DFT results

compound  space group  case  measured  functional  remark  result
a-ZrO2/BeRu interface  -  -  -  r2SCAN  a learned potential made the glass; this method failed a lab check: effective work function on HfO₂  gate electrode EWF 4.17 eV
Al0.125Ga0.875As/In0.6875Ga0.3125As0.5P0.5 heterojunction on GaAs(001)  -  -  -  HSE06 with spin–orbit coupling  -  electron barrier from Al0.125Ga0.875As into In0.6875Ga0.3125As0.5P0.5 -0.346 eV; hole barrier from Al0.125Ga0.875As into In0.6875Ga0.3125As0.5P0.5 -0.0306 eV; calculated Eg(Al0.125Ga0.875As) 1.44 eV; calculated Eg(In0.6875Ga0.3125As0.5P0.5) 1.06 eV
Pnma Ca3SiO(110)/P63/mmc boron nitride (0001) junction  -  -  -  r²SCAN+rVV10  -  work of separation W_sep 0.336 J/m^2; shortest interfacial contact distance 2.18 Å; dipole potential step across the interface 0.254 eV
I4/mmm molybdenum disilicide (110)/R-3 magnesium titanate (0001) Schottky contact  -  -  -  r²SCAN+rVV10 with HSE06 band edges  this method failed a lab check: a barrier's change between two metals on one substrate  n-type Schottky barrier height 1.71 eV; p-type Schottky barrier height 3.55 eV
I-42d cadmium germanium arsenide (110)/Fm-3m sodium fluoride (100) junction  -  -  -  r²SCAN+rVV10  -  work of separation W_sep 0.185 J/m^2; shortest interfacial contact distance 2.40 Å; dipole potential step across the interface 1.00 eV
I41md tantalum phosphide (101)/I41/amd lutetium phosphate (100) junction  -  -  -  r²SCAN+rVV10  -  shortest interfacial contact distance 2.17 Å; dipole potential step across the interface 0.516 eV
Pmn21 copper zinc silicon sulfide (010) grown on Fm-3m potassium chloride (100), coincidence cell 2  -  -  -  r²SCAN+rVV10 with HSE06 band edges  -  hole barrier from Cu2ZnSiS4 into KCl 2.20 eV; electron barrier from KCl into Cu2ZnSiS4 -1.69 eV
C2/m CuAl(11-2)/P42/mnm titanium dioxide (110) Schottky contact  -  -  -  r²SCAN+rVV10 with HSE06 band edges  this method failed a lab check: a barrier's change between two metals on one substrate  n-type Schottky barrier height 0.379 eV; p-type Schottky barrier height 3.00 eV
Pm-3m cesium chloride (110)/Fd-3m silicon(100) junction, coincidence cell 4  -  -  -  r²SCAN+rVV10  -  work of separation W_sep 0.400 J/m^2; shortest interfacial contact distance 2.23 Å; dipole potential step across the interface -2.48 eV
P-3m1 tin disulfide (0001) grown on Pmc21 AlGaN2(110) [wurtzite (10-10)]  -  -  -  r²SCAN+rVV10 with HSE06 band edges  -  hole barrier from SnS2 into AlGaN2 -0.223 eV; electron barrier from AlGaN2 into SnS2 -2.33 eV
B2 TiCo  -  treated as non-magnetic  TiCo (Pm-3m): formation enthalpy -82.6 kJ/mol (298 K, direct synthesis calorimetry)  r2SCAN  -  enthalpy of formation -0.2 eV/atom
CuBe2GaS4  I-42m  -  -  DD-r²SCANH with spin-orbit coupling  -  calculated electronic band gap 3.7 eV
1L-tungsten disulfide/1L-BiClTe  -  -  -  r²SCAN+rVV10  -  interface binding energy 14.0 meV Å⁻²; vertical distance between the layers 3.60 Å; interlayer dipole step 0.0303 eV
Im-3m molybdenum(110)/C2/m lutetium pyrosilicate (110) Schottky contact  -  -  -  r²SCAN+rVV10 with HSE06 band edges  this method failed a lab check: a barrier's change between two metals on one substrate  n-type Schottky barrier height 1.85 eV; p-type Schottky barrier height 4.87 eV
P6/mmm TaB2(10-11) on Fm-3m ZrO2(110), fit 2  -  -  -  r²SCAN+rVV10  -  shortest interfacial contact distance 1.99 Å; dipole potential step across the interface 1.83 eV
Im-3m iron(100)/I41/amd thorium tetrachloride (001) Schottky contact  -  -  -  r²SCAN+rVV10 with HSE06 band edges  this method failed a lab check: a barrier's change between two metals on one substrate  n-type Schottky barrier height 0.747 eV; p-type Schottky barrier height 4.33 eV
Pm-3m K3OI(110)/P63mc aluminum nitride (11-20) junction  -  -  -  r²SCAN+rVV10  -  work of separation W_sep 0.295 J/m^2; shortest interfacial contact distance 2.87 Å; dipole potential step across the interface -1.06 eV
Rh5Ir3  P4/mmm  -  -  r2SCAN  -  K0 317 GPa
F-43m gallium nitride (110)/P42/nmc hafnium oxide (100) junction  -  -  -  r²SCAN+rVV10  -  work of separation W_sep 1.73 J/m^2; shortest interfacial contact distance 1.89 Å; dipole potential step across the interface 0.984 eV
sphalerite ZnSe  -  -  band gap 2.67 eV (300 K, direct)  HSE06  -  calculated electronic band gap 2.4 eV
Pm-3m MgAu(111)/R-3m PtCoO2(0001) junction, coincidence cell 2  -  -  -  r²SCAN+rVV10  -  work of separation W_sep 3.94 J/m^2; shortest interfacial contact distance 2.46 Å; work function difference (MgAu minus PtCoO2) -1.72 eV
F-43m zinc telluride (110)/F-43m cadmium selenide (110) junction, coincidence cell 2  -  -  -  r²SCAN+rVV10  -  work of separation W_sep 0.233 J/m^2; shortest interfacial contact distance 2.52 Å; dipole potential step across the interface -0.0475 eV
R-3m aluminum carbide (0001)/P63mc zinc oxide (0001)A junction  -  -  -  r²SCAN+rVV10  -  work of separation W_sep 2.28 J/m^2; shortest interfacial contact distance 1.96 Å; dipole potential step across the interface -0.0527 eV
Cmc21 tungsten diphosphide (010)/F-43m gallium antimonide (100) junction  -  -  -  r²SCAN+rVV10  this method failed a lab check: work of separation  work of separation W_sep 0.911 J/m^2